ZrVN$_2$ (space group P$\bar{6}$m2) | MS2 | density of states within about 0.2 eV of the Fermi level: 0.502 states/eV per atom | mean Fermi velocity: 3.010 10⁵ m/s
TiCoIrAl (space group Pmmm) | PBEsol | density of states within about 0.2 eV of the Fermi level: 0.541 states/eV per atom | mean Fermi velocity: 3.658 10⁵ m/s
MoReS2Se2 (space group P-6m2) | LDA | density of states within about 0.2 eV of the Fermi level: 0.553 states/eV per atom | largest spin moment on one atom: 0.002 μB
Ba2BiTaO6 (space group P4/mmm) | PBE | density of states within about 0.2 eV of the Fermi level: 0.089 states/eV per atom
Ni4GeSi3 (space group R3), -1% biaxial strain in the (0001) plane | PW91 | density of states within about 0.2 eV of the Fermi level: 0.363 states/eV per atom
Pd3Ni3GeSi2 (space group P-6), at 4 GPa | PBEsol | density of states within about 0.2 eV of the Fermi level: 0.240 states/eV per atom
WFe$_2$Al (space group Fm$\bar{3}$m) | PBEsol (remark: not the ground state) | density of states within about 0.2 eV of the Fermi level: 0.798 states/eV per atom | mean Fermi velocity: 1.900 10⁵ m/s | spin polarisation near the Fermi level: 85.80 % | largest spin moment on one atom: 0.512 μB
ZrTiN$_2$ (space group R$\bar{3}$m), (0001) biaxial strain, ε = +0.8% | PBE | density of states within about 0.2 eV of the Fermi level: 0.389 states/eV per atom
Ni$_2$GaBi (space group Pmn2$_1$), uniaxial strain ∥ [001]: +1.5%, transverse dimensions constant | PW91 | density of states within about 0.2 eV of the Fermi level: 0.624 states/eV per atom
TaNbN2 (space group P-6m2), +2% biaxial strain in the (0001) plane, other dimensions held | PBEsol | density of states within about 0.2 eV of the Fermi level: 0.214 states/eV per atom | mean Fermi velocity: 4.436 10⁵ m/s
ScB3N4 (space group P-6m2), on the lattice of AlB3N4 | rev-vdW-DF2 | density of states within about 0.2 eV of the Fermi level: 0.142 states/eV per atom
Al$_3$Nb$_3$C$_4$ (space group P3m1) | PBEsol (remark: doubtful: the average over energy may be far from the value at the Fermi level itself, and can even change the other way) | density of states within about 0.2 eV of the Fermi level: 0.571 states/eV per atom
CoZrF$_6$ (space group Fm$\bar{3}$m), in the CrZrF$_6$ lattice | RPBE | density of states within about 0.2 eV of the Fermi level: 0.924 states/eV per atom | spin polarisation near the Fermi level: -100 % | largest spin moment on one atom: 2.728 μB
Sc$_4$IrCuZn$_2$ (space group R$\bar{3}$m) | PBEsol | density of states within about 0.2 eV of the Fermi level: 0.548 states/eV per atom
Zr$_3$MoC$_4$ (space group C2/m), uniaxial strain ∥ [001]: +4.5%, transverse dimensions constant | revPBE | density of states within about 0.2 eV of the Fermi level: 0.374 states/eV per atom
TiSi$_2$TaC$_4$ (space group P3m1), +3% uniaxial deformation along [0001] | PBE | density of states within about 0.2 eV of the Fermi level: 0.287 states/eV per atom | energy relative to the unstrained cell: 9.913 meV/atom | uniaxial stress, positive in tension: 8.994 GPa
TaWSSe$_3$ (space group P3m1), -1% uniaxial deformation along [11$\bar{2}$0] | PBE+D3(BJ) | density of states within about 0.2 eV of the Fermi level: 0.443 states/eV per atom | energy relative to the unstrained cell: 1.117 meV/atom | uniaxial stress, positive in tension: -1.808 GPa
RuNiCu$_2$ (space group Cm), (100) biaxial strain, ε = +2% | PBE | density of states within about 0.2 eV of the Fermi level: 1.164 states/eV per atom | mean Fermi velocity: 2.066 10⁵ m/s | spin polarisation near the Fermi level: -26.03 % | largest spin moment on one atom: 0.347 μB | energy relative to the unstrained cell: 9.900 meV/atom | mean in-plane stress, positive in tension: 6.244 GPa
Hf$_2$ZrRuN$_4$ (space group Pmmm), (001) biaxial strain, ε = -1.6% | PBE | density of states within about 0.2 eV of the Fermi level: 0.354 states/eV per atom | energy relative to the unstrained cell: 9.386 meV/atom | mean in-plane stress, positive in tension: -8.226 GPa
MgCu$_4$O$_5$ (space group R3m) | PBE | density of states within about 0.2 eV of the Fermi level: 1.000 states/eV per atom | spin polarisation near the Fermi level: -12.41 % | largest spin moment on one atom: 0.270 μB
CuInSn (space group I4mm) | MS2 (remark: doubtful) | density of states within about 0.2 eV of the Fermi level: 0.480 states/eV per atom | mean Fermi velocity: 9.484 10⁵ m/s
NbMoCo6 (space group P-6m2), -2.25% uniaxial strain along [0001] | r²SCAN (remark: doubtful) | density of states within about 0.2 eV of the Fermi level: 0.508 states/eV per atom | spin polarisation near the Fermi level: -39.13 % | largest spin moment on one atom: 0.825 μB
Ag$_2$InSn (space group P4/mmm) | revPBE | density of states within about 0.2 eV of the Fermi level: 0.325 states/eV per atom | mean Fermi velocity: 11.62 10⁵ m/s
Ge$_4$O$_5$ (space group I4/m) | LDA (remark: doubtful: it relaxed to a cell whose proportions differ from the given one's by over 8%) | density of states within about 0.2 eV of the Fermi level: 0.193 states/eV per atom
Hf$_2$Nb$_3$N$_5$ (space group R$\bar{3}$m), at a pressure of 20 GPa | PBE | density of states within about 0.2 eV of the Fermi level: 0.373 states/eV per atom
CuCd (space group Pm$\bar{3}$m) | AM05 | density of states within about 0.2 eV of the Fermi level: 0.259 states/eV per atom
NiAs-type CrSb (space group P63/mmc) | LDA | density of states within about 0.2 eV of the Fermi level: 0.690 states/eV per atom | spin polarisation near the Fermi level: 22.44 % | largest spin moment on one atom: 2.270 μB [measured: ordered moment = 3.2 μB (for Cr, give or take 0.4, at 25 K, by polarised neutron diffraction, on a single crystal)]
RuIr (space group P4/mmm), (001) biaxial strain, ε = +0.75% | PBEsol | density of states within about 0.2 eV of the Fermi level: 0.911 states/eV per atom | mean Fermi velocity: 6.861 10⁵ m/s | energy relative to the unstrained cell: 3.001 meV/atom | mean in-plane stress, positive in tension: 4.822 GPa
InNaO (space group P4/mmm), (001) biaxial strain, ε = -1% | PBEsol | density of states within about 0.2 eV of the Fermi level: 0.215 states/eV per atom | mean Fermi velocity: 6.076 10⁵ m/s | energy relative to the unstrained cell: 1.077 meV/atom | mean in-plane stress, positive in tension: -1.016 GPa
Co$_3$Pt$_2$Cu$_3$ (space group P$\bar{4}$m2), +2.25% uniaxial deformation along [001] | BLYP | density of states within about 0.2 eV of the Fermi level: 1.042 states/eV per atom | spin polarisation near the Fermi level: -64.39 % | largest spin moment on one atom: 1.726 μB
HfNb$_3$N$_4$ (space group Imm2), ε$_{biax}$ = +3% in the (100) plane, all other strains zero | PBE | density of states within about 0.2 eV of the Fermi level: 0.373 states/eV per atom | energy relative to the unstrained cell: 41.67 meV/atom | mean in-plane stress, positive in tension: 18.82 GPa
TaReSe$_3$Te (space group P3m1) | LDA | density of states within about 0.2 eV of the Fermi level: 0.713 states/eV per atom | largest spin moment on one atom: 0.000 μB